r²SCAN+rVV10 gives LiI (Fm-3m) a modulus of elasticity in shear (isotropic) of 15.3 GPa, an isotropic Young's modulus of 37.4 GPa, an isotropic Poisson's ratio of 0.226, an elastic constant C11 of 40.9 GPa, an elastic constant C12 of 13.6 GPa and an elastic constant C13 of 13.6 GPa. In experiments on it, the shear modulus is 10.89 GPa (NaCl structure, polycrystal, 298 K, Voigt-Reuss-Hill average of single-crystal constants, from single-crystal elastic constants), the Young's modulus is 27.45 GPa (NaCl structure, polycrystal, 298 K, Voigt-Reuss-Hill average of single-crystal constants, from single-crystal elastic constants), the Poisson's ratio is 0.262 (NaCl structure, polycrystal, 298 K, Voigt-Reuss-Hill average of single-crystal constants, from single-crystal elastic constants), the C11 is 28.5 GPa (rock salt, single crystal) and the C12 is 14.21 GPa (NaCl structure, single crystal, 298 K, adiabatic, ultrasonic).

OFR2 predicts that rock-salt NbN has a modulus of elasticity in shear (isotropic) of 130 GPa, an isotropic Young's modulus of 344 GPa, an isotropic Poisson's ratio of 0.325, an elastic constant C11 of 708 GPa, an elastic constant C12 of 137 GPa and an elastic constant C13 of 137 GPa. In the lab, it shows a shear modulus of 165 GPa (Voigt average of elastic constants measured by neutron scattering), a Young's modulus of 400 GPa (sound velocity), a Poisson's ratio of 0.26 (sound velocity), a C11 of 608 GPa (295 K, neutron scattering) and a C12 of 134 GPa (295 K, neutron scattering).